| Crystal | Space group | System | Method | Remark | Result | experimental value |
|---|---|---|---|---|---|---|
| BiAu2BaSb | P2_1/m, #11 | - | N12 | doubtful: it includes the strain energy of another functional's geometry | energy of formation -0.53 eV/atom | - |
| Ba2IrC6 | Fm-3m | - | HSE | - | volume 13.6 Å³/atom | - |
| LuLiS2 | R-3m, #166 | ε_biax = -4.5% in the (0001) plane | DD-r²SCANH | - | calculated smallest direct gap 4.300 eV | - |
| Al2In3BSb6 | P3m1, #156 | - | r²SCAN | - | energy of formation -0.01 eV/atom | - |
| CdZrHfC | Amm2, #38 | strained +2.25% in shear between [100] and [010] | r²SCAN | - | mean distance to the nearest neighbour 2.396 Å; shortest distance from Zr to its first shell of neighbours 2.243 Å; longest distance from Zr to its first shell of neighbours 2.331 Å | - |
| HgCd2Mg3Te6 | Cm, #8 | - | M06-SX | - | calculated band gap 1.96 eV | - |
| Sn2TiS4Se2 | C2/m, #12 | - | B1WC | - | calculated band gap 0.81 eV | - |
| Hf4InAl | Cmmm | - | r²SCAN | - | density 11.30 g/cm³; mean distance to the nearest neighbour 2.990 Å; lattice constant a 4.829 Å; lattice constant b 10.79 Å; lattice constant c 4.826 Å; mean distance from the Al site to its 14 nearest neighbours 3.202 Å | - |
| FeCs2BrF6 | I4/mmm, #139 | -1.2% axial strain in the [110] direction | LDA+U | - | net moment 0.50 μB/atom | - |
| Li5Si | P-62m, #189 | - | HSE | - | density of states within about 0.2 eV of the Fermi level 0.228 states/eV per atom | - |
| Ni5PdPt4 | P4/mmm, #123 | - | r²SCAN | - | volume 13.1 Å³/atom | - |
| Ti2Zr2C3 | C2/m, #12 | - | PET-OMAD-S (machine-learned potential) | - | energy of formation -0.88 eV/atom | - |
| KScTi2O6 | P4/mmm | at 6 GPa | GGA-PBEsol | - | calculated band gap 1.36 eV | - |
| Mo3Nb2Se10 | Cm, #8 | - | BEEF-vdW | doubtful: the average over energy may be far from the value at the Fermi level itself, and can even change the other way | density of states within about 0.4 eV of the Fermi level 0.324 states/eV per atom | - |
| Cu3Se2 | R32, #155 | ε_biax = +3.6% in the (0001) plane | GGA-PBEsol | - | volume 16.8 Å³/atom | unstrained Cu3Se2 (P-421m): volume = 17.54 Å³/atom (diffraction) |
| Ni3Ir3Ge2Si2 | Cm, #8 | - | r²SCAN | - | mean distance from the Ir site to its 11 nearest neighbours 2.643 Å | - |